{"compound": "C1 Ge1 Si10", "space_group": "Cm", "method": "GFN1-xTB (tight binding)", "remark": "without LO-TO splitting", "maximum zone-center phonon frequency (no LO-TO splitting) [cm^-1]": 603}
{"compound": "Hg1 Mg1 Na2", "space_group": "P63/mmc", "method": "PET-MAD-S 1.6 (machine-learned potential)", "remark": "without LO-TO splitting", "maximum zone-center phonon frequency (no LO-TO splitting) [cm^-1]": 200}
{"compound": "C4 Mo1 Ta2 W1", "space_group": "Amm2", "method": "GGA-PBEsol", "remark": "without LO-TO splitting", "maximum zone-center phonon frequency (no LO-TO splitting) [cm^-1]": 707}
{"compound": "Na2MgZn", "space_group": "P63/mmc", "system": "on the lattice of Na2MgCd", "method": "LDA", "remark": "without LO-TO splitting", "maximum zone-center phonon frequency (no LO-TO splitting) [cm^-1]": 184}
{"compound": "SiC2", "space_group": "P-3m1", "system": "+1% biaxial strain in the (0001) plane", "method": "Tersoff (force field)", "remark": "without LO-TO splitting", "maximum zone-center phonon frequency (no LO-TO splitting) [cm^-1]": 2624}
{"compound": "O4 Si1 Ti1", "space_group": "Cmmm", "system": "(010) plane strained biaxially by -2.25%", "method": "GGA-PBEsol", "remark": "without LO-TO splitting", "maximum zone-center phonon frequency (no LO-TO splitting) [cm^-1]": 896}
{"compound": "wurtzite BP", "space_group": "P63mc", "system": "+1% equibiaxial strain in (0001), other strain components zero", "method": "LDA", "remark": "without LO-TO splitting", "maximum zone-center phonon frequency (no LO-TO splitting) [cm^-1]": 804, "experiment": "unstrained BP (zinc blende, F-43m): highest zone-centre phonon = 794 cm⁻¹ (300 K, Raman scattering)"}
{"compound": "Hf1 P2 Sr1", "space_group": "R-3m", "system": "at 1.5 gigapascals", "method": "revPBE", "remark": "without LO-TO splitting", "maximum zone-center phonon frequency (no LO-TO splitting) [cm^-1]": 325}
{"compound": "Al1 Ga1 N6 Sc4", "space_group": "C2/m", "method": "GGA-PBEsol", "remark": "without LO-TO splitting", "maximum zone-center phonon frequency (no LO-TO splitting) [cm^-1]": 660}
{"compound": "Cd1 P1 Sb1 Sn1", "space_group": "R3m", "method": "GGA-PBEsol", "remark": "without LO-TO splitting", "maximum zone-center phonon frequency (no LO-TO splitting) [cm^-1]": 310}
{"compound": "Li2 Se2 Ta1", "space_group": "P-4m2", "method": "GGA-PBEsol", "remark": "without LO-TO splitting", "maximum zone-center phonon frequency (no LO-TO splitting) [cm^-1]": 504}
{"compound": "SiGe", "space_group": "Pmma", "system": "-1.6% uniaxial strain along [001]", "method": "GFN1-xTB (tight binding)", "remark": "without LO-TO splitting", "maximum zone-center phonon frequency (no LO-TO splitting) [cm^-1]": 439, "experiment": "Si0.5Ge0.5 (diamond-type random alloy, Fd-3m): highest zone-centre phonon = 490 cm⁻¹ (film, 300 K, Raman scattering)"}
{"compound": "Al2 Ga1 In1 N4", "space_group": "Cm", "method": "GGA-PBEsol", "remark": "without LO-TO splitting", "maximum zone-center phonon frequency (no LO-TO splitting) [cm^-1]": 710}
{"compound": "Al1 Ga5 P6", "space_group": "P3m1", "system": "(0001) plane strained biaxially by +1%", "method": "GGA-PBE", "remark": "without LO-TO splitting", "maximum zone-center phonon frequency (no LO-TO splitting) [cm^-1]": 436}
{"compound": "Cd2 Hg1 S3", "space_group": "I-4m2", "system": "(001) plane strained biaxially by -1%", "method": "r²SCAN", "remark": "without LO-TO splitting", "maximum zone-center phonon frequency (no LO-TO splitting) [cm^-1]": 287}
{"compound": "As2 N2 Nb3 Ta1", "space_group": "Cm", "method": "PET-OMAD-S (machine-learned potential)", "remark": "without LO-TO splitting", "maximum zone-center phonon frequency (no LO-TO splitting) [cm^-1]": 508}
{"compound": "BaSr2O3", "space_group": "P-3m1", "system": "-3% uniaxial strain along [0001]", "method": "SevenNet-l3i5 (machine-learned potential)", "remark": "without LO-TO splitting", "maximum zone-center phonon frequency (no LO-TO splitting) [cm^-1]": 401}
{"compound": "Pb2ZnSeTe2", "space_group": "I4mm", "method": "PET-OMat-S (machine-learned potential)", "remark": "without LO-TO splitting", "maximum zone-center phonon frequency (no LO-TO splitting) [cm^-1]": 150}
{"compound": "Al1 V1 Zn2", "space_group": "P4/mmm", "method": "PET-MAD-S 1.6 (machine-learned potential)", "remark": "without LO-TO splitting", "maximum zone-center phonon frequency (no LO-TO splitting) [cm^-1]": 350}
{"compound": "paraelectric LiTaO3", "system": "-2.25% [1-100] uniaxial strain, lateral dimensions fixed", "method": "GGA-PBEsol", "remark": "without LO-TO splitting", "maximum zone-center phonon frequency (no LO-TO splitting) [cm^-1]": 918}
{"compound": "ZrSnO4", "space_group": "Cmmm", "method": "rigid-ion Morse (force field)", "remark": "without LO-TO splitting", "maximum zone-center phonon frequency (no LO-TO splitting) [cm^-1]": 895}
{"compound": "Cd1 Te2 Zn1", "space_group": "Pmc21", "method": "GGA-PBE", "remark": "without LO-TO splitting", "maximum zone-center phonon frequency (no LO-TO splitting) [cm^-1]": 169}
{"compound": "Al1 Co1 Ru1 Ta1", "space_group": "P4mm", "method": "r²SCAN", "remark": "without LO-TO splitting", "maximum zone-center phonon frequency (no LO-TO splitting) [cm^-1]": 379}
{"compound": "Co2 In1 Sb1", "space_group": "P-6m2", "method": "SevenNet-0 (machine-learned potential)", "remark": "doubtful: it relaxed to a cell whose proportions differ from the given one's by over 8%; without LO-TO splitting", "maximum zone-center phonon frequency (no LO-TO splitting) [cm^-1]": 196}
{"compound": "C1 In1 Sc1 Ta1", "space_group": "P63mc", "method": "PET-OMAD-S (machine-learned potential)", "remark": "without LO-TO splitting", "maximum zone-center phonon frequency (no LO-TO splitting) [cm^-1]": 605}
{"compound": "Nb2 S3 Se5 W2", "space_group": "Pm", "method": "GFN1-xTB (tight binding)", "remark": "without LO-TO splitting", "maximum zone-center phonon frequency (no LO-TO splitting) [cm^-1]": 383}
{"compound": "BaCaMg4As4", "space_group": "P2/m", "system": "-0.8% biaxial strain in the (001) plane", "method": "GGA-PBEsol", "remark": "without LO-TO splitting", "maximum zone-center phonon frequency (no LO-TO splitting) [cm^-1]": 307}
{"compound": "AuBiO2", "space_group": "P4mm", "method": "GGA-PBE", "remark": "without LO-TO splitting", "maximum zone-center phonon frequency (no LO-TO splitting) [cm^-1]": 359}
{"compound": "CdI2-type MgBr2", "space_group": "P-3m1", "system": "+1% equibiaxial strain in (0001), other strain components zero", "method": "PET-MAD-S 1.6+D3(BJ) (machine-learned potential)", "remark": "without LO-TO splitting", "maximum zone-center phonon frequency (no LO-TO splitting) [cm^-1]": 315}
{"compound": "Al1 N7 Ti6", "space_group": "C2/m", "method": "SevenNet-0 (machine-learned potential)", "remark": "without LO-TO splitting", "maximum zone-center phonon frequency (no LO-TO splitting) [cm^-1]": 545}
{"compound": "Al2 As1 Ga1 Sb2", "space_group": "Imm2", "system": "at 1.5 gigapascals", "method": "GGA-PBEsol", "remark": "without LO-TO splitting", "maximum zone-center phonon frequency (no LO-TO splitting) [cm^-1]": 358}
{"compound": "Al1 Au1 Ga1", "space_group": "F-43m", "method": "r²SCAN", "remark": "without LO-TO splitting", "maximum zone-center phonon frequency (no LO-TO splitting) [cm^-1]": 231}